compound	space group	functional	remark	log moment slope with log volume	hydrostatic bulk modulus [GPa]	measured
FeCoSn2	P2/m	r2SCAN	-	1.31	106	-
hexagonal Fe2Mn3Si3	P63/mcm	r2SCAN	-	0.84	160	-
CaBe2Ge2-type Ni2CeAs2	-	r2SCAN	-	1.31	122	-
BaMnCoP2	I-4m2	r2SCAN	-	1.41	62.4	-
tetragonal Rh5VSc2B2	P4/mbm	r2SCAN	-	1.71	212	-
orthorhombic FeMo5V6	Immm	r2SCAN	-	5.39	214	-
B20 MnGe	-	r2SCAN	-	1.28	76.7	bulk modulus = 106 GPa (cubic B20, powder, neutron diffraction under pressure)
tetragonal Fe2YP2	I4/mmm	r2SCAN	-	10.5	104	-
tetragonal AuPt2Fe	P4/mmm	r2SCAN	-	0.34	200	-
hexagonal RuFe2Ba3O9	P63mc	r2SCAN+U	-	0.02	126	-
Co2As	P-62m	r2SCAN	-	1.65	164	-
cubic GaRuCrHf	F-43m	r2SCAN	-	0.83	171	-
cubic BiCo6Y12	Im-3	r2SCAN	-	2.87	54.4	-
tetragonal Cu3Fe	P4/mmm	r2SCAN	-	0.47	160	-
orthorhombic IrSc3Y3Ge2	Amm2	r2SCAN	-	0.38	84.5	-
tetragonal ZnLa4Ca	P4/mmm	r2SCAN	-	1.45	25.9	-
tetragonal IrZrSr2O6	I4/m	r2SCAN	-	0.16	177	-
tetragonal RhBaAsF	P4/nmm	r2SCAN	-	1.94	72.3	-
orthorhombic Fe2TaB4	Immm	r2SCAN	-	2.38	251	-
cubic SnGaHf6	Pm-3	r2SCAN	-	-1.53	115	-
tetragonal MnBaSb2	I4/mmm	r2SCAN+rVV10	-	0.21	41.9	-
tetragonal Al3Co2Mn	P4/mmm	r2SCAN	-	2.66	129	-
orthorhombic Mo3Sc4	Cmme	r2SCAN	-	1.49	84.1	-
monoclinic VTa2Ca2O8	C2/c	r2SCAN+U	-	0.24	123	-
monoclinic Zn6FeSc2	C2/m	r2SCAN	-	0.85	93.2	-
monoclinic VMnTe4	P2/m	r2SCAN+rVV10	-	0.48	34.4	-
orthorhombic Al2PdFe2B2	Cmmm	r2SCAN	-	0.95	199	-
tetragonal GaCaSr2O	P4/mmm	r2SCAN+rVV10	-	-0.05	47.0	-
hexagonal Rh3Gd	P63/mmc	r2SCAN	-	0.15	177	-
cubic Zn4TaTi	F-43m	r2SCAN	-	1.61	141	-
MnFe6Al5	Cmmm	r2SCAN	-	1.47	91.0	-
orthorhombic Mn2TbBaO6	Cmmm	r2SCAN+U	4f moments left out	0.50	176	-